{"compound": "Ru4RhCoAl6", "space_group": "P4mm", "system": "biaxial ε∥ = +2.25%, (001) plane", "method": "PET-OMat-S (machine-learned potential)", "volume [Å³ per atom]": 13.6}
{"compound": "AlB3As4", "space_group": "Amm2", "method": "DFT (LDA)", "volume [Å³ per atom]": 18.9}
{"compound": "BaSnO2", "space_group": "P4mm", "method": "optB88-vdW", "volume [Å³ per atom]": 19.2}
{"compound": "TaNbO5", "space_group": "Immm", "method": "DFT-PBE", "volume [Å³ per atom]": 14.1}
{"compound": "CdMg3S3Te", "space_group": "P3m1", "method": "PET-OMAD-S (machine-learned potential)", "volume [Å³ per atom]": 25.5}
{"compound": "BaCdSb2", "space_group": "I4/mmm", "system": "-3% biaxial strain in the (001) plane", "method": "DFT-PBEsol", "volume [Å³ per atom]": 29.7}
{"compound": "HfTa2TiSi4", "space_group": "R3m", "method": "vdW-DF-cx", "volume [Å³ per atom]": 17.2}
{"compound": "TiBiFe2O6", "space_group": "R3", "method": "SevenNet-0 (machine-learned potential)", "volume [Å³ per atom]": 12.1}
{"compound": "WTiO4", "space_group": "Cmmm", "system": "biaxial ε∥ = +3%, (010) plane", "method": "DFT (r2SCAN)", "volume [Å³ per atom]": 11.3}
{"compound": "CSi7", "space_group": "P-4m2", "method": "GFN1-xTB (tight binding)", "volume [Å³ per atom]": 18.8}
{"compound": "Mn5Si3", "space_group": "P63/mcm", "method": "MACE-MPA-0 (machine-learned potential)", "volume [Å³ per atom]": 11.8, "lab value": "volume = 12.38 Å³/atom (diffraction)"}
{"compound": "In4Te2SeS", "space_group": "P3m1", "method": "PBEsol+D3(BJ)", "volume [Å³ per atom]": 29.5}